## L12 TiPt3 (space group Pm-3m)
DFT-PBE results
volume: 15.4 Å³ per atom
experiment: volume 14.80 Å³/atom (diffraction)

## mercuric telluride (space group P3221), +2.25% biaxial strain in the (0001) plane, other dimensions held
PET-MAD-S 1.6 (machine-learned potential) results
remark: without LO-TO splitting
highest zone-center phonon: 182 cm⁻¹
experiment: HgTe (zinc blende, F-43m): highest zone-centre phonon 116 cm⁻¹ (film, 1.5 K, resonant Raman scattering)

## ordered Ge0.5Si0.5O2 (space group P21/c), +2% uniaxial strain along [001]
DFT-PBE results
hole mass (harmonic mean over directions): 1.403 m_e
energy relative to the unstrained cell: 3.124 meV/atom
uniaxial stress, positive in tension: 5.949 GPa

## TaTiIr4 (space group F-43m)
DFT-PBEsol results
volume: 15.6 Å³ per atom